DFT results

When Ba6P2NBr3 (space group C2/m) is calculated with r2SCAN+rVV10, the volume is 34.1 Å³/atom.

We ran r²SCAN on MnNiPtZn (space group I-4m2) and found that its volume is 13.2 Å³/atom.

Measurements on PdPtF6 (R-3) find a volume of 13.11 Å³/atom (diffraction). When PdPtF6 (space group R-3) is calculated with r²SCAN, the volume is 13.1 Å³/atom.

We ran r²SCAN on KZr(HPO4)(PO4) (space group P2/c) and found that its volume is 14.5 Å³/atom.